formula & space group & case & theory & remark & result & experiment \\
\hline
ordered Ga$_{0.5}$Al$_{0.5}$P & No. 12 & (100) facet, 19.3 Å film & PET-OMAD-S+D3(BJ) (machine-learned potential) & - & surface energy γ 0.82 J/m² & - \\
SrScSn & - & (100) slab, about 7 Å thick (on the ordered crystal's own axes), with Zr for the outermost Sc & PBEsol & - & mean distance to the closest neighbouring atom 3.087 Å; z$_{max}$ − z$_{min}$ of the atomic positions 4.940 Å; nearest-neighbor distance between a substituted site and the rest of the film 2.872 Å & - \\
ZrIBr$_2$ & No. 40 & Cl substituting for I, 1 in 8 & rVV10 & - & substitution energy E$_{sub}$ -0.79 eV & - \\
Sc$_2$RhZn & No. 225 & (110) facet, 6.9 Å film & optB86b-vdW & - & average DOS within approximately ±0.2 eV of the Fermi level 0.848 states/eV per atom & - \\
BaGa$_3$Al & No. 107 & (100) facet, 13.6 Å film & WC & doubtful & average DOS within approximately ±0.2 eV of the Fermi level 0.460 states/eV per atom & - \\
BaY$_2$S$_3$ & No. 164 & (10$\bar{1}$0) facet, 13.8 Å film & HSE06 & - & calculated bandgap 0.00 eV & - \\
AgCd2GaS4 & Pmn21 & Ge substituting for S (site 1 of 3), 1 in 16 & r²SCAN+rVV10 & doubtful & calculated largest spacing between adjacent energy levels near the Fermi level 0.455 eV & undoped AgCd2GaS4 (Pmn21): band gap 2.28 eV (single crystal, 297 K, optical absorption edge) \\
SnGeTe$_3$ & No. 162 & neutral Te antisite on the Sn site, 30-atom cell & optB86b-vdW & - & average DOS within approximately ±0.4 eV of the Fermi level 0.308 states/eV per atom & - \\
cotunnite-type CaF$_2$ & - & Sc substituting for Ca, 1 in 8 & optB88-vdW & doubtful: it includes the strain energy of another functional's geometry & substitution energy E$_{sub}$ 2.54 eV & - \\
2H-YCuO$_2$ & No. 194 & W substituting for Cu, 1 in 8 & r2SCAN & doubtful & highest spin magnetic moment among all atomic sites 0.444 Bohr magnetons & - \\
SnGeSe2 & P3m1 & neutral Ge-on-Sn antisite (site 2 of 3), 36-atom cell & HSE06 & - & calculated largest spacing between adjacent energy levels near the Fermi level 0.490 eV; calculated highest occupied to lowest unoccupied eigenvalue gap 0.490 eV & - \\
alpha-MgCl$_2$ & - & 2D sheet, 2 layers & HLE16 & - & conduction-band effective mass 0.53 m₀ & - \\
BaNi$_2$Al$_9$ & No. 191 & Fe substituting for Al (2-fold site), 1 in 18 & r2SCAN & - & average DOS within approximately ±0.4 eV of the Fermi level 0.311 states/eV per atom; near-E$_F$ spin polarization -18.38 %; total magnetization of the cell 3.056 Bohr magnetons; highest spin magnetic moment among all atomic sites 2.796 Bohr magnetons & - \\
SO$_3$ & No. 14 & Se substituting for O (site 2 of 3), 1 in 24 & r²SCAN+D3(BJ) & - & a 6.126 Å; unit cell dimension b 4.065 Å; c lattice constant 9.738 Å; mean shortest interatomic distance from the doping site 1.993 Å; relative change in mean atomic volume 11.65 % & - \\
Ga$_3$Al$_2$N$_2$Sb$_2$P & No. 8 & - & HSE06 & - & average DOS within approximately ±0.4 eV of the Fermi level 0.107 states/eV per atom & - \\
ordered TiTaGe$_{0.5}$Si$_{0.5}$ & No. 99 & - & r2SCAN & - & a 3.617 Å; c lattice constant 7.273 Å & - \\